DFT results

When Si3N4 (P31c) is measured, the volume is 10.49 Å³/atom (diffraction). We ran DFT-PBEsol on alpha-silicon nitride and found that its cell volume per atom is 10.5 Å^3/atom.